DFT results

compound; symmetry; system; method; remark; result; measured
NaSc2BiO6; R3; neutral Na-on-Bi antisite, 40-atom cell; HSE06; doubtful; computed widest DOS gap near the Fermi level E_F 1.278 eV; -
Cd3HgSe2Te2; Amm2; neutral antisite Se on the Hg sublattice, supercell size: 32 atoms; PBE0+SOC; -; "computed widest DOS gap near the Fermi level E_F 1.744 eV; computed gap between the highest occupied and lowest unoccupied levels 1.744 eV"; -
lanthanum orthoniobate; I4_1/a; Ga dopant on a Nb site, sublattice concentration 1/8; N12; -; "computed widest DOS gap near the Fermi level E_F 3.599 eV; computed gap between the highest occupied and lowest unoccupied levels 0.000 eV"; undoped LaNbO4 (monoclinic fergusonite, C2/c): band gap 4.35 eV (powder, UV-vis diffuse reflectance)
potassium monoferrite; I-42d; Ag dopant on a K site, sublattice concentration 1/8; r2SCAN; -; "computed widest DOS gap near the Fermi level E_F 2.139 eV; computed gap between the highest occupied and lowest unoccupied levels 2.139 eV"; -
RbNa2AuO2; Pnnm; Li dopant on a Na site, sublattice concentration 1/16; r2SCAN+rVV10; -; "computed widest DOS gap near the Fermi level E_F 2.517 eV; computed gap between the highest occupied and lowest unoccupied levels 2.517 eV"; -
Li2YBiTe4; P2/m; Mg dopant on a Bi site, sublattice concentration 1/4; LDA; -; "computed widest DOS gap near the Fermi level E_F 1.476 eV; computed gap between the highest occupied and lowest unoccupied levels 0.000 eV"; -
cesium metazirconate; Cmcm; Sc dopant on a Zr site, sublattice concentration 1/6; HISS; -; "computed widest DOS gap near the Fermi level E_F 3.223 eV; computed gap between the highest occupied and lowest unoccupied levels 2.816 eV; total spin magnetic moment of the cell 1 μ_B; maximum site-projected spin moment 0.859 μ_B"; -
CdPbO3; R-3; N dopant on an O site, sublattice concentration 1/18; HSE06; -; "computed widest DOS gap near the Fermi level E_F 0.790 eV; computed gap between the highest occupied and lowest unoccupied levels 0.790 eV; total spin magnetic moment of the cell 1 μ_B; maximum site-projected spin moment 0.807 μ_B"; -
Sr4BiBr5; C2/m; neutral Br vacancy defect (site 2 of 3), supercell size: 30 atoms; evGW0@r2SCAN; -; "computed widest DOS gap near the Fermi level E_F 1.580 eV; computed gap between the highest occupied and lowest unoccupied levels 1.580 eV"; -
Ag6GeSO8; I4_1/amd; Mg dopant on an Ag site (4-fold site), sublattice concentration 1/12; r2SCAN+rVV10; -; "computed widest DOS gap near the Fermi level E_F 0.297 eV; computed gap between the highest occupied and lowest unoccupied levels 0.000 eV"; -
RbLiCdS2; I-4m2; neutral antisite Li on the Cd sublattice, supercell size: 25 atoms; r2SCAN+D3(BJ); doubtful: the moment doesn't fit the electron count, so bands are partly filled on this k-mesh; "computed widest DOS gap near the Fermi level E_F 2.811 eV; computed gap between the highest occupied and lowest unoccupied levels 0.000 eV"; -
BSe; -; sheet; HISS; -; "computed widest DOS gap near the Fermi level E_F 4.339 eV; computed gap between the highest occupied and lowest unoccupied levels 4.339 eV"; -
tetragonal WO3; P4/ncc; -; PBE0; -; "computed widest DOS gap near the Fermi level E_F 3.105 eV; computed gap between the highest occupied and lowest unoccupied levels 3.105 eV"; WO3 (P21/c): band gap 2.7 eV (indirect)
NbCl3Br; C2/m; -; HSEsol; -; "computed widest DOS gap near the Fermi level E_F 1.959 eV; computed gap between the highest occupied and lowest unoccupied levels 1.959 eV"; -
discandium trisulfide; Fddd; -; r2SCAN; -; "computed widest DOS gap near the Fermi level E_F 1.377 eV; computed gap between the highest occupied and lowest unoccupied levels 1.377 eV"; band gap 2.8 eV
Y4Al2O9; P21/c; neutral Y vacancy (site 4 of 4), 60-atom cell; CAM-B3LYP; doubtful; computed widest DOS gap near the Fermi level E_F 4.950 eV; -